{"compound": "In2B3N5", "space_group": "C2", "method": "PET-MAD-S 1.6 (machine-learned potential)", "remark": "without LO-TO splitting", "highest phonon wavenumber at q = 0 (without LO–TO splitting) [cm-1]": 1206}
{"compound": "monoclinic CGeSi10", "space_group": "Cm, #8", "method": "PBE", "remark": "without LO-TO splitting", "highest phonon wavenumber at q = 0 (without LO–TO splitting) [cm-1]": 664}
{"compound": "4H-ZnS", "space_group": "P63mc", "system": "-0.75% biaxial strain in the (0001) plane", "method": "PET-OMat-S (machine-learned potential)", "remark": "without LO-TO splitting", "highest phonon wavenumber at q = 0 (without LO–TO splitting) [cm-1]": 330, "experiment": "unstrained ZnS (F-43m): highest zone-centre phonon 277.5 cm⁻¹ (16 K, Raman scattering)"}
{"compound": "tetragonal N2SSeSn", "space_group": "I-4m2, #119", "method": "PET-OMat-S (machine-learned potential)", "remark": "without LO-TO splitting", "highest phonon wavenumber at q = 0 (without LO–TO splitting) [cm-1]": 602}